Computed values

formula & space group & system & method & volume per atom [Å^3/atom] & lab value \\
\hline
AlO & Imm2 & -1% biaxial strain in the (010) plane & HSE06 & 14.4 & - \\
tetragonal Mn4Fe2PtNi3 & P4mm & - & PBEsol & 11.4 & - \\
rhombohedral graphite (carbon) & - & -2% uniaxial strain along [0001] & r2SCAN+rVV10 & 8.6 & unstrained C (R-3m): volume 8.74 Å³/atom (diffraction) \\
Co4LiGaGe2 & P4/mmm & - & PET-OMat-S (machine-learned potential) & 11.5 & - \\
tetragonal ZrTaSi & I4/mmm & - & PBEsol & 17.7 & - \\
tetragonal Nb3Mo2Cu & P4/mmm & - & rev-vdW-DF2 & 16.1 & - \\
tetragonal Cu2ZnPbSe4 & I-42m & - & vdW-DF-cx & 24.6 & - \\
orthorhombic Mn4Pt2CuAg & C222 & +1% biaxial strain in the (001) plane & PBEsol & 13.8 & - \\
orthorhombic Co6HfTiNbSi6 & Fmm2 & - & HSE06 & 12.6 & - \\
tetragonal TiFePt2 & I4/mmm & - & WC & 14.1 & - \\
orthorhombic NiTiO3 (nickel(II) titanate) & Pnma & - & r²SCAN & 9.8 & NiTiO3 (R-3): volume 10.08 Å³/atom (diffraction) \\
monoclinic Ca4SnGeSe6 & C2/m & - & r²SCAN & 25.9 & - \\
Co3Ag4Cu5 & P3m1 & - & r²SCAN & 13.4 & - \\
orthorhombic BeSiSb2 & Amm2 & - & PBEsol & 24.3 & - \\
monoclinic C2H8IN & C2/m & - & rVV10 & 11.1 & - \\
hexagonal CuZnAs & P63mc & -4.5% biaxial strain in the (11-20) plane & r²SCAN & 16.7 & - \\
URh2Ge2 & Fmmm & - & MACE-MPA-0 (machine-learned potential) & 17.7 & - \\
monoclinic CoNi7Si2Ge2 & Pm & at 10 GPa & PET-OMat-S (machine-learned potential) & 10.9 & - \\
tetragonal NaAuC2 & P4/mmm & - & r²SCAN & 18.1 & - \\
monoclinic ordered Ti5Ta0.5Nb0.5 & C2/m & +2.4% biaxial strain in the (001) plane & PBEsol & 16.9 & - \\
BaCaPb & Pnma & -1.5% biaxial strain in the (100) plane & r²SCAN & 38.1 & - \\
tetragonal Sr2Au10AlGa & P-4m2 & -2% uniaxial strain along [001] & r²SCAN & 19.6 & - \\
monoclinic Ba2GeF8 & C2/m & - & PBEsol & 17.2 & - \\
cubic Li2ZnTi3O8 & P213 & -1.6% biaxial strain in the (001) plane & rigid-ion Morse (force field) & 10.4 & - \\
hexagonal Mo3GaC2 & P63/mmc & - & HSE03 & 12.2 & - \\
alpha-As2Te3 & C2/m & - & r2SCAN+D3(BJ) & 29.0 & volume 28.47 Å³/atom (diffraction) \\
hexagonal Mg3RuPd2Sn3 & P-62m & - & PBEsol & 18.3 & - \\
monoclinic Bi2Sb4SeTe8 & Cm & +3.6% biaxial strain in the (001) plane & HSE06+D3 & 33.4 & - \\
monoclinic Pb3STeSe & C2/m & -1.2% biaxial strain in the (100) plane & r²SCAN & 29.9 & - \\
tetragonal Zr6In2N & P4/mmm & - & r²SCAN & 20.2 & - \\
triclinic CuClI & P-1 & +1.5% uniaxial strain along [100] & r2SCAN+D3(BJ) & 25.9 & - \\
Mg3Nb2Se8 & C2/m & - & SevenNet-l3i5 (machine-learned potential) & 26.2 & - \\